{"formula": "CuC2N3", "sg": "#63", "xc": "PBEsol+D3(BJ)", "mean electron mass [electron masses]": 0.33}
{"formula": "Fe3Sr2O5", "sg": "#65", "case": "without spin polarization", "xc": "SOGGA11", "remark": "doubtful: it includes the strain energy of another functional's geometry", "energy relative to the ferromagnetic start [meV per Fe atom]": 471.9}
{"formula": "CsSbTe2", "sg": "#160", "case": "shear strain of +3.6% between the [0001] and [11-20] directions", "xc": "PET-MAD-S 1.6 (machine-learned potential)", "energy relative to the unstrained cell [meV/atom]": 2.638, "shear stress [GPa]": 0.577}
{"formula": "ZnMg3S4", "sg": "#215", "xc": "PBEsol", "energy of formation [eV per atom]": -1.3}
{"formula": "RuCuCe2Si2", "sg": "#115", "case": "(001) biaxial strain, ε = +0.75%", "xc": "PBEsol", "lattice constant a [Å]": 4.087, "lattice constant c [Å]": 6.691, "density [g/cm³]": 7.444, "mean distance to the nearest neighbour [Å]": 2.639, "shortest distance from Si to its first shell of neighbours [Å]": 2.441, "longest distance from Si to its first shell of neighbours [Å]": 2.441}
{"formula": "hcp Sn", "sg": "#194", "xc": "LDA", "density of states within about 0.2 eV of the Fermi level [states/eV per atom]": 0.500, "mean Fermi velocity [10⁵ m/s]": 12.59}
{"formula": "CoCuP", "sg": "F-43m", "xc": "optPBE-vdW", "theoretical band gap [eV]": 0.0}
{"formula": "CdZnMg4O6", "sg": "#5", "xc": "r2SCAN", "hole mass (harmonic mean over directions) [m_e]": 0.952}
{"formula": "Ba4CoNi3Ga8", "sg": "Cm", "xc": "SevenNet-l3i5 (machine-learned potential)", "energy of formation [eV per atom]": -0.4}
{"formula": "SnMg4SiO8", "sg": "#156", "xc": "SevenNet-l3i5+D3(BJ) (machine-learned potential)", "lowest optical phonon at the zone centre (negative if imaginary) [cm⁻¹]": 84.93}
{"formula": "PdCo3Mn4", "sg": "#123", "xc": "HSE06", "theoretical band gap [eV]": 0.0}
{"formula": "Co2ZrMg", "sg": "#225", "case": "(110) plane strained biaxially by +4.5%, remaining dimensions unchanged", "xc": "optB88-vdW", "density of states within about 0.2 eV of the Fermi level [states/eV per atom]": 0.515, "mean Fermi velocity [10⁵ m/s]": 2.984}
{"formula": "CaOF", "sg": "#12", "case": "(001) plane strained biaxially by +3.6%, remaining dimensions unchanged", "xc": "r2SCAN+rVV10", "mean electron mass [electron masses]": 1.18}
{"formula": "Sn3ReS6Se2", "sg": "#6", "xc": "r2SCAN+rVV10", "remark": "doubtful: it includes the strain energy of another functional's geometry", "energy of formation [eV per atom]": -0.5}
{"formula": "AlFe5Ti6", "sg": "#71", "xc": "OFR2", "density of states within about 0.4 eV of the Fermi level [states/eV per atom]": 0.858}
{"formula": "Gd2Si2O7", "sg": "C2/m", "xc": "PBEsol", "shear modulus (Hill average) [GPa]": 52.45, "Young's modulus (Hill average) [GPa]": 139.6, "largest spin moment on one atom [μB]": 6.789, "Poisson's ratio (Hill average)": 0.331, "longitudinal speed of sound in a polycrystal [km/s]": 6.161, "transverse speed of sound in a polycrystal [km/s]": 3.100}
{"formula": "Ge3SeS5", "sg": "R3", "xc": "WC", "remark": "doubtful: it includes the strain energy of another functional's geometry", "energy of formation [eV per atom]": -0.3}
{"formula": "Mn2PbAl", "sg": "P4/mmm", "xc": "PBEsol", "density [g/cm³]": 8.723, "mean distance to the nearest neighbour [Å]": 2.689, "lattice constant a [Å]": 2.955, "lattice constant c [Å]": 7.501, "mean distance from the Pb site to its 14 nearest neighbours [Å]": 3.114}
{"formula": "W5Al4", "sg": "#139", "xc": "PBEsol", "lowest optical phonon at the zone centre (negative if imaginary) [cm⁻¹]": -60.98}
{"formula": "TiZrCa2O6", "sg": "#123", "xc": "revTPSS", "energy of formation [eV per atom]": -3.1}
{"formula": "HgAg2GeSOTe2", "sg": "#1", "xc": "PBEsol", "lattice constant a [Å]": 5.189, "lattice constant b [Å]": 5.952, "lattice constant c [Å]": 6.898, "density [g/cm³]": 7.119, "mean distance to the nearest neighbour [Å]": 2.292, "shortest distance from Ag to its first shell of neighbours [Å]": 2.434}
{"formula": "FeAl", "sg": "Pm-3m", "case": "+1% uniaxial strain along [110]", "xc": "HISS", "remark": "doubtful: the cells may be in different spin or electronic states, so their differences needn't come from the stated change", "density of states within about 0.2 eV of the Fermi level [states/eV per atom]": 0.490, "spin polarisation near the Fermi level [%]": -51.66, "largest spin moment on one atom [μB]": 2.195, "measured": "unstrained FeAl (Pm-3m): ordered moment 0 μB (for Fe)"}
{"formula": "RbIF6", "sg": "R-3m", "xc": "r2SCAN", "onset of strong absorption (10 per μm) [eV]": 4.304, "reflectance at 589 nm [%]": 7.102, "refractive index at 589 nm": 1.727, "extinction coefficient at 589 nm": 0.000, "refractive index at 193 nm": 1.615, "extinction coefficient at 193 nm": 0.000}
{"formula": "Co4IrTi", "sg": "#216", "case": "uniaxial strain ε = +1.2% along [001]", "xc": "PET-OMat-S (machine-learned potential)", "volume [Å³ per atom]": 12}
{"formula": "AlRhCo2", "sg": "#123", "xc": "HSE06", "theoretical band gap [eV]": 0.0}
{"formula": "Pb5MgSe3Te3", "sg": "P3m1", "xc": "r2SCAN", "energy of formation [eV per atom]": -0.7}
{"formula": "WGaScO6", "sg": "#163", "xc": "r2SCAN", "energy of formation [eV per atom]": -2.7}
{"formula": "C4H6AuF6N2P", "sg": "#205", "case": "uniaxial strain ε = +2% along [110]", "xc": "HISS+SOC", "remark": "doubtful: the cells may differ in a second way, such as a distortion that only some of them made, so their differences needn't come from the stated change", "theoretical smallest direct gap [eV]": 6.095}
{"formula": "C6NH6Br3", "sg": "#11", "case": "(001) biaxial strain, ε = -3%", "xc": "r2SCAN+D3(BJ)", "lattice constant a [Å]": 8.042, "lattice constant b [Å]": 6.301, "lattice constant c [Å]": 8.765, "density [g/cm³]": 2.559, "mean distance to the nearest neighbour [Å]": 1.303, "shortest distance from H to its first shell of neighbours [Å]": 1.041}
{"formula": "Li8SF6", "sg": "#148", "xc": "r2SCAN", "density [g/cm³]": 2.143, "mean distance to the nearest neighbour [Å]": 1.907, "lattice constant a [Å]": 8.231, "lattice constant c [Å]": 7.986, "mean distance from the Li site to its first shell of neighbours [Å]": 2.006}
{"formula": "Mn3As2O8", "sg": "#2", "xc": "evGW@r2SCAN", "remark": "not the ground state", "theoretical band gap [eV]": 4.3}
{"formula": "Zr2IrCo3", "sg": "R-3m", "xc": "PET-OMat-S (machine-learned potential)", "shear modulus (Hill average) [GPa]": 82.65, "Young's modulus (Hill average) [GPa]": 215.0, "elastic constant C11 [GPa]": 297.9, "elastic constant C12 [GPa]": 124.1, "elastic constant C13 [GPa]": 126.5, "elastic constant C33 [GPa]": 269.7}